Computed values

Crystal  Symmetry  Case  Functional  Remark  Result  measured
InGaMgO$_4$ (indium gallium magnesium oxide)  R3m, No. 160  (11$\bar{2}$0) surface, slab thickness = 8.4 Å  PBEsol  -  mean distance to the nearest neighbour 1.957 Å; distance between the film's outermost nuclei 6.925 Å; shortest distance between two atoms 1.850 Å  -
zincblende zinc(II) sulfide  F$\bar{4}$3m, No. 216  -  LDA  -  volume 18.7 Å³/atom  volume 19.78 Å³/atom (diffraction)
HfZrCN  R3m, No. 160  Pb$_{\mathrm{Zr}}$ center, with 25% lead  r2SCAN  -  density of states within about 0.4 eV of the Fermi level 0.244 states/eV per atom  -
orthorhombic Ag4SeSO8  F222  -  SevenNet-l3i5 (machine-learned potential)  -  volume 15.1 Å³/atom  -
Co$_3$NiSi$_8$ (cobalt nickel silicide)  Pmmm, No. 47  neutral V$_{\mathrm{Si}}$ center (next to 3 Co, 1 Ni and 6 Si), 24-atom cell, μ$_i$ = μ$_i$(pure element)  r2SCAN  -  defect formation energy 2.32 eV  -
InAlO$_3$ (indium aluminum oxide)  P6$_3$/mmc, No. 194  (10$\bar{1}$0) surface, slab thickness = 5.6 Å  PBE0@PBE  -  ionization energy 7.65 eV  -
MgSn$_3$O$_4$ (magnesium tin oxide)  Amm2, No. 38  free-standing 2D crystal, number of layers: 1  PBEsol+D3  -  energy of formation -1.47 eV/atom  -
intermetallic Ni$_3$Cu$_2$Ag$_3$Sn$_4$  P2/m, No. 10  -  LDA  -  density of states within about 0.4 eV of the Fermi level 0.423 states/eV per atom  -
LaY$_2$AlO$_6$ (lanthanum yttrium aluminum oxide)  Cmc2$_1$, No. 36  -  r2SCAN  -  energy of formation -3.76 eV/atom  -
CdZnSSe  P3m1  (11-20) surface, 4.1 Å film  r2SCAN  -  ionization energy 6.37 eV  -
Cs$_4$Cd$_3$PbBr$_{12}$ (cesium cadmium lead bromide)  Im$\bar{3}$m, No. 229  -  PBEsol  -  energy of formation -1.39 eV/atom  -
InAlS$_3$ (indium aluminum sulfide)  R3c, No. 161  neutral Al$_{\mathrm{i}}$ center, 30-atom cell, μ$_i$ = μ$_i$(pure element)  PBEsol  doubtful: it includes the strain energy of another functional's geometry  defect formation energy 1.31 eV  -
body-centered cubic niobium metal(0 0 1) surface  -  slab thickness = 13.2 Å  rev-vdW-DF2  -  theoretical band gap 0.00 eV  bulk Nb (Im-3m): band gap 0 eV (a metal, no gap)
boron nitride  P$\bar{6}$m2, No. 187  free-standing 2D crystal, number of layers: 1  LDA  -  hole mass (harmonic mean over directions) 0.616 m_e  -
ZrSe3  P21/m  -  PBE+D3(BJ)  -  density of states within about 0.4 eV of the Fermi level 0.143 states/eV per atom  -
intermetallic CrSn$_2$  -  (0001) thin film, thickness ~10 Å, W replacing the outermost Cr atoms  PBEsol  -  mean distance to the nearest neighbour 2.774 Å; height between the outermost atoms 7.779 Å; distance from a replaced site to the nearest atom of the rest of the film 2.681 Å  -
Hf$_5$CN$_4$  R$\bar{3}$m, No. 166  neutral V$_{\mathrm{N}}$ center (site 1 of 2), 30-atom cell, μ$_i$ = μ$_i$(pure element)  PW91  doubtful: it includes the strain energy of another functional's geometry  defect formation energy 3.64 eV  -
intermetallic AlCu  R$\bar{3}$m, No. 166  -  MACE-MPA-0 (machine-learned potential)  -  volume 13.9 Å³/atom  AlCu (C2/m): volume 14.03 Å³/atom (diffraction)
intermetallic MnCoFe$_3$Ni$_3$  P$\bar{4}$m2, No. 115  -  r2SCAN  -  density of states within about 0.4 eV of the Fermi level 0.781 states/eV per atom; spin polarisation near the Fermi level -59.38 %; largest spin moment on one atom 3.412 μB  -
Mg4Ag3Au  Im-3m  Cd substituting for Mg, 1 in 16  PBEsol  doubtful  density of states within about 0.4 eV of the Fermi level 0.316 states/eV per atom  -
ordered Sn$_{0.125}$Ge$_{0.75}$Si$_{0.125}$  P3m1, No. 156  neutral Ge$_{\mathrm{i}}$ center, 32-atom simulation cell  r2SCAN  -  density of states within about 0.4 eV of the Fermi level 0.124 states/eV per atom  -
PtPdSi2  Pmc21  (010) surface, 18.0 Å film  r2SCAN  doubtful: it includes the strain energy of another functional's geometry  surface energy 2.09 J/m2  -
HfSiO4  I41/amd  (110) surface, 4.7 Å film  HSE06@PBE  -  theoretical smallest direct gap 5.702 eV  -
Ga$_2$AlSb$_3$ (gallium aluminum antimonide)  P3m1, No. 156  -  LDA  -  energy of formation -0.12 eV/atom  -